low-temperature Al11Mn4, Ti_Mn defect (site 1 of 2), site fraction 1/8
functional: PBE
lattice parameter a: 5.018 Å
cell parameter along the b axis: 5.115 Å
unit-cell edge length c: 8.883 Å
doped-site bond distance d_avg, averaged over the 10 nearest neighbours: 2.713 Å
relative variation of the volume per atom: 2.376 %

B2 KCl (space group Pm-3m), O substituting for Cl, 1 in 16
functional: r2SCAN
lattice parameter a: 3.747 Å
doped-site bond distance d_avg, averaged over the 8 nearest neighbours: 3.158 Å
relative variation of the volume per atom: -1.712 %

InN4Y3 (space group No. 166), biaxial ε_∥ = +1.2% in (0001) ∥ {111}_cubic
functional: PBE
lattice parameter a: 3.499 Å
unit-cell edge length c: 32.94 Å

CLaLuO (space group No. 160)
functional: PBEsol
lattice parameter a: 3.552 Å
unit-cell edge length c: 17.60 Å

Hf2NbSc (space group No. 25), Na_Hf defect (next to 6 Hf, 2 Nb and 4 Sc), Na doping level: 12.5%
functional: PBE
lattice parameter a: 3.136 Å
cell parameter along the b axis: 4.980 Å
unit-cell edge length c: 5.549 Å
doped-site bond distance d_avg, averaged over the 12 nearest neighbours: 3.158 Å
relative variation of the volume per atom: 0.505 %

double perovskite strontium copper tungstate
functional: PBE
lattice parameter a: 5.446 Å
unit-cell edge length c: 8.667 Å
crystallographic density D_x: 6.700 g/cc
avg. NN distance r_NN: 2.087 Å
average distance from Sr to its 8 nearest neighbors: 2.693 Å
experiment: a = 5.417, c = 8.398 Å (diffraction)

MoO6W (space group No. 99)
functional: PBEsol
lattice parameter a: 5.284 Å
unit-cell edge length c: 3.987 Å

hafnium oxide (space group No. 137), F_O defect, 25% F-doped, under -3% (001) epitaxial strain
functional: PBEsol
lattice parameter a: 3.446 Å
doped-site bond distance d_avg, averaged over the 2 nearest neighbours: 2.232 Å
relative variation of the volume per atom: 2.233 %